First-principles data

Calculations on AgAuCrO4 (Pnma) with PBE+U yield a cell volume per atom of 17.0 Å3/atom. Calculations on CoPd3Si8 (Cmmm) with LAK yield an electronic density of states near the Fermi level (within about 0.4 eV) of 0.216 states/eV per atom. Calculations on ZnS (R3m) (at 12 GPa) with PBE yield a cell volume per atom of 18.0 Å3/atom. In experiments on ZnS (15-layer polytype, R3m) at ambient pressure, the volume is 19.85 Å³/atom (diffraction). Calculations on cubic TaRu3 (Pm-3m) with SevenNet-0 (machine-learned potential) yield a minimum optical phonon frequency ω_min at the Γ point (imaginary modes negative) of 70.02 cm-1.